Calculated properties

CaCu4In (space group F-43m, no. 216), +1.5% uniaxial strain along [001] | WC | electronic DOS in a window of about ±0.2 eV centered on the Fermi energy: 0.484 states/eV per atom
NaAlSe2S (space group Cm, no. 8) | WC | ΔH_f: -0.67 eV atom⁻¹
TaRh2Ru (space group P4/mmm, no. 123) | PBEsol | C13: 215.8 GPa | C33: 463.9 GPa | C44: 211.8 GPa | polarization-averaged intraband plasma energy: 6.161 eV | in-plane Drude plasma frequency: 5.886 eV | c-axis unscreened plasma energy: 6.678 eV
RaCd2Bi2 (space group P-3m1, no. 164) | HSE06 (remark: without LO-TO splitting) | highest-frequency Γ mode without LO–TO splitting: 109 1/cm
Ga2Al2N3As (space group Cmm2) | r2SCAN (remark: without LO-TO splitting) | highest-frequency Γ mode without LO–TO splitting: 587 1/cm
GeS2 (space group Fdd2, no. 43) | r2SCAN | cell parameter a: 11.27 Å | b-axis lattice constant: 22.70 Å | D_calc: 2.722 g/cm^3 | average nearest-neighbour interatomic distance: 2.226 Å | smallest first-neighbour distance of sulfur: 2.224 Å | longest S bond length in the first coordination shell: 2.230 Å [measured: a = 11.66, b = 22.34, c = 6.86 Å (diffraction, on the paper's own axes), density 3.01 g/cm³ (orthorhombic, 298 K)]
Ba2Zn2As2O (space group I4/mmm) | r2SCAN | electronic DOS in a window of about ±0.2 eV centered on the Fermi energy: 0.190 states/eV per atom | G_H: 20.71 GPa | modulus of elasticity (Hill average): 53.13 GPa | C11: 83.15 GPa | C12: 60.44 GPa | C13: 14.43 GPa
Rb2PbZnF6 (space group Fm-3m), at 7.5 GPa | r2SCAN | lowest optical phonon frequency at Γ (imaginary shown as negative): -84.08 1/cm | relative permittivity ε_r (electronic contribution, averaged over directions): 2.625 | direction-averaged n(0): 1.620 | optical birefringence (extraordinary minus ordinary): 0.000
BaSrAgBi (space group F-43m, no. 216), at 4 GPa | PBEsol+D3 | calculated energy gap: 0.00 eV
MnSnF6 (space group R-3, no. 148) | r2SCAN (remark: not the ground state) | D_calc: 4.131 g/cm^3 | average nearest-neighbour interatomic distance: 1.992 Å | unit cell dimension c: 14.29 Å | Sn-site bond length averaged over the 6 nearest neighbours: 1.976 Å [measured: density 3.98 g/cm³ (LiSbF6 type, pycnometry), a = 5.41, c = 14.136 Å]
TiCoIrAl (space group Pmmm, no. 47) | LDA | electronic DOS in a window of about ±0.2 eV centered on the Fermi energy: 0.750 states/eV per atom | average Fermi velocity: 2.939 10⁵ m/s | spin polarization near the Fermi level: 2.59 % | largest local magnetic moment (spin contribution): 0.443 μB
CoNi3 (space group I4/mmm, no. 139) | HSE06 (remark: doubtful: the cell isn't fully relaxed) | volume per atom: 11.2 Å^3/atom